Calculated properties

HSE06 gives Sc5Sb4S [I4/mmm] a calculated E_gap of 0.0 eV.
PBEsol predicts that Ca2LaZn2Ga2 [R-3m] has a bulk modulus of 31 GPa.
PBEsol predicts that the (110) surface of MgInSnBi [P4mm] (12.2 Å film) has a work function Φ of 4.0 eV.
HSE06 predicts that a (1 0 0) slab of In2BSb3 [I-4m2] (4.2 Å thick) (remark: doubtful: it includes the strain energy of another functional's geometry) has a surface energy per unit area of 0.3 J m⁻².
r2SCAN gives a (1 1 0) slab of TiNb2Ru3 [P4/mmm] (8.6 Å thick) a mean density of states in a window of roughly ±0.2 eV centred on EF of 0.744 states/eV per atom.
PBEsol gives a (1 0 0) slab of Cd2Hg2ZnSe5 [I-4m2] (6.4 Å thick) a calculated E_gap of 0.8 eV.
r2SCAN predicts that PtPd2Au [C2/m] has a lattice constant a of 4.845 Å, a b lattice parameter of 2.797 Å, a lattice constant c of 9.350 Å, a D_calc of 16.09 g/cm^3, a mean distance to the closest neighbouring atom of 2.784 Å and a conventional unit cell angle β of 99.92 deg.
rev-vdW-DF2 gives Ta2Se3Te [P-6m2] a mean density of states in a window of roughly ±0.4 eV centred on EF of 0.758 states/eV per atom.
LDA predicts that a two-dimensional (2D) nanosheet of tantalum ditelluride [P-6m2] (1 monolayer) has a work function Φ of 5.2 eV.
r2SCAN gives Co substituting for Ni (site 3 of 7) in Pt3Ni7 [Pmm2] (1 in 28) a mean density of states in a window of roughly ±0.4 eV centred on EF of 1.102 states/eV per atom, a near-EF spin polarization of -62.99 %, a net spin magnetic moment per cell of 26.63 μB and a maximum local spin moment of 2.053 μB.
HSE06 gives a (0 1 0) slab of MnFeS3 [P2_1/m] (11.3 Å thick) a calculated E_gap of 0.0 eV.
r2SCAN+SOC gives Ag4GaSn [C2/m] a mean density of states in a window of roughly ±0.4 eV centred on EF of 0.286 states/eV per atom.
HSE06 gives a neutral vanadium-on-antimony antisite defect in Hf6VSb2 [P31m] (cell size N_atoms = 27) a mean density of states in a window of roughly ±0.4 eV centred on EF of 0.606 states/eV per atom.
PET-MAD-S 1.6 (machine-learned potential) gives Hf4Se3STe4 [Cm] (remark: doubtful: it includes the strain energy of another functional's geometry) a ΔE_mix vs. P2/m HfSTe and P2/m HfSeTe of 0.877 meV per atom.
r2SCAN predicts that the neutral N_i defect in YWN3 [Pmc2_1] (cell size N_atoms = 30) has a net spin magnetic moment per cell of 1 μB and a maximum local spin moment of 0.253 μB.
PBEsol predicts that Ag substituting for Cu in AuCu [P-3m1] (1 in 18) has a mean density of states in a window of roughly ±0.4 eV centred on EF of 0.313 states/eV per atom.
HISS gives a (10-10) thin film of Hf2Co3Ge (roughly 9 angstroms thick, using the ordered phase's crystallographic axes, outermost cobalt atoms replaced by nickel) a mean density of states in a window of roughly ±0.2 eV centred on EF of 0.595 states/eV per atom.
r2SCAN gives the Ag_Cd defect in CdZn3O4 [Pmn2_1] (substitution level 1/4) a calculated largest gap near EF of 0.546 eV and a calculated occupied-unoccupied gap of 0.000 eV. Experiment gives CdZn3O4 (alloy, P63mc) a band gap of 2.46 eV (film, near-band-edge luminescence).
r2SCAN gives MoMnGaC [P6_3mc] a mean density of states in a window of roughly ±0.4 eV centred on EF of 0.465 states/eV per atom, a near-EF spin polarization of -25.57 % and a maximum local spin moment of 2.419 μB.
HSE12 gives a (11-20) slab of EuAl2Ge2 [P-3m1] (6.3 Å thick) a calculated E_gap of 0.0 eV.
HSE06+D3(BJ) gives a two-dimensional (2D) nanosheet of silver(II) triflate [P-1] (2-layer) a mean density of states in a window of roughly ±0.2 eV centred on EF of 0.090 states/eV per atom.
optB86b-vdW gives W substituting for Nb (6-fold site) in Nb2V2C3 [R3m] (1 in 8) a mean density of states in a window of roughly ±0.4 eV centred on EF of 0.573 states/eV per atom.
HISS predicts that a (1 1 0) slab of HfRuSb [F-43m] (4.4 Å thick) has a mean density of states in a window of roughly ±0.2 eV centred on EF of 0.616 states/eV per atom.
HSE06 gives a (1 1 0) slab of Cs2RbFeF6 [Fm-3m] (13.0 Å thick) a mean distance to the closest neighbouring atom of 2.231 Å, a distance between the top and bottom atomic planes of the slab of 12.03 Å and a minimum interatomic distance of 1.891 Å.
HSE06 predicts that bismuth indate [Pnma] has a lattice constant a of 6.039 Å, a b lattice parameter of 8.115 Å, a lattice constant c of 5.590 Å, a D_calc of 9.016 g/cm^3, a mean distance to the closest neighbouring atom of 2.179 Å and an average distance from Bi to its 8 nearest neighbors of 2.592 Å. As measured, it has a = 5.955, b = 8.386, c = 5.602 Å (diffraction, on the paper's own axes).
r2SCAN predicts that InGa4Bi [F-43m] has a mean density of states in a window of roughly ±0.4 eV centred on EF of 0.450 states/eV per atom.
HSE03 predicts that a neutral Hf-on-Mg antisite in MgHfPd2 [P63/mmc] (32-atom cell) has a mean density of states in a window of roughly ±0.4 eV centred on EF of 0.534 states/eV per atom.
LDA predicts that Cu2VS4 [P-42m] has a stiffness matrix element C33 of 31.95 GPa, a stiffness matrix element C44 of 1.03 GPa and a Poisson's ratio νH in the Hill approximation of 0.360.
r2SCAN gives a (1 0 0) slab of LaPtPdGa2 [P4/nmm] (8.6 Å thick) a mean distance to the closest neighbouring atom of 2.612 Å, a distance between the top and bottom atomic planes of the slab of 6.973 Å and a minimum interatomic distance of 2.480 Å.
HSE06 predicts that a (1 0 1) slab of MnFeAl4 [P4/mmm] (5.6 Å thick) has a mean density of states in a window of roughly ±0.2 eV centred on EF of 0.414 states/eV per atom, a near-EF spin polarization of -36.18 % and a maximum local spin moment of 3.774 μB.
HSE06 gives the (001) surface of NbRu6Al5 [Immm] (19.1 Å film) a mean density of states in a window of roughly ±0.2 eV centred on EF of 0.448 states/eV per atom.
HSE12s predicts that the (010) surface of Rb2CuVS4 [Fddd] (9.9 Å film) has a calculated direct band gap of 1.807 eV.